According to PBEsol, hexagonal Ta<sub>4</sub>InC<sub>2</sub>As in P-6m2, #187 has a volume of 14.6 Å^3/atom. According to BLYP+D3, tetragonal CClN in I4mm, #107 (external pressure of 3 GPa) has a volume of 18.8 Å^3/atom. Measurements on CClN (Pmmn) at ambient pressure find a volume of 21.63 Å³/atom (diffraction). At the GFN1-xTB (tight binding) level, monoclinic WSeS (tungsten sulfoselenide) in C2/m, #12 (ordering with C2/m symmetry, 55% of pairs unlike) (remark: doubtful: it relaxed to a cell whose proportions differ from the given one's by over 8%) shows a volume of 17.9 Å^3/atom. According to r2SCAN, rhombohedral In<sub>2</sub>Ga<sub>5</sub>As<sub>5</sub>Sb<sub>2</sub> in R3m, #160 has a volume of 26.1 Å^3/atom. According to MACE-MPA-0 (machine-learned potential), Ca3IrO6 in Fm-3m has a volume of 13.9 Å^3/atom. According to rev-vdW-DF2, orthorhombic BaP<sub>2</sub>O<sub>4</sub>H<sub>4</sub> in Ccce, #68 ([001] axis strained uniaxially by +1%) has a volume of 13.3 Å^3/atom. In the lab, unstrained BaP2O4H4 (Ccce) shows a volume of 13.64 Å³/atom (296 K, diffraction). At the PBEsol level, hexagonal HfNi<sub>7</sub> in P-6m2, #187 shows a volume of 11.4 Å^3/atom. According to PBEsol, rhombohedral Y<sub>3</sub>Sc<sub>3</sub>Al<sub>2</sub>N<sub>8</sub> in R3m, #160 has a volume of 11.6 Å^3/atom. According to SevenNet-l3i5 (machine-learned potential), Sc3Ir2Ag3 in P-62m has a volume of 18.9 Å^3/atom. According to PET-MAD-S 1.6 (machine-learned potential), monoclinic Al<sub>7</sub>P<sub>2</sub>N<sub>3</sub>Sb<sub>2</sub> in Cm, #8 has a volume of 16.9 Å^3/atom. According to PBEsol, orthorhombic BaNb<sub>2</sub>O<sub>6</sub> (barium metaniobate) in Pmma, #51 has a volume of 13.9 Å^3/atom. Measurements on BaNb2O6 (P21/c) find a volume of 13.86 Å³/atom (diffraction). At the PET-OMat-S (machine-learned potential) level, monoclinic V<sub>10</sub>Ru in C2/m, #12 (biaxially strained by +1% in the (001) plane) shows a volume of 13.5 Å^3/atom.